Within GFN1-xTB (tight binding), Cu4I3Br (P-43m) is found to have a calculated band gap of 2.50 eV. delafossite InCuO$_2$ (R-3m) was studied in HSE06+D3(BJ), where its calculated band gap equals 1.57 eV. Within HSEsol, Pb2HfSnO6 (P4mm) is found to have a calculated band gap of 3.44 eV. Within DFT (PBEsol), the (100) surface of TiO2(B) (C2/m) (17.5 Å film) is found to have a calculated band gap of 2.78 eV. In the lab, TiO2 (TiO2 (B), C2/m) shows a band gap of 3.0 eV (n-type). Within HSE03, a (10-10) slab of WZ AlAs (13.9 Å film) is found to have a calculated band gap of 1.96 eV. In experiments on bulk AlAs (F-43m), the band gap is 2.16 eV. Ba$_2$TeS (P4/mmm) was studied in PBE0@PBE, where its calculated band gap equals 3.05 eV. FeMn (Pm-3m) was studied in MS2, where its calculated band gap equals 0.00 eV. Pb$_2$GeSi$_3$C$_6$ (P31m) was studied in DFT (PBEsol), where its calculated band gap equals 1.18 eV.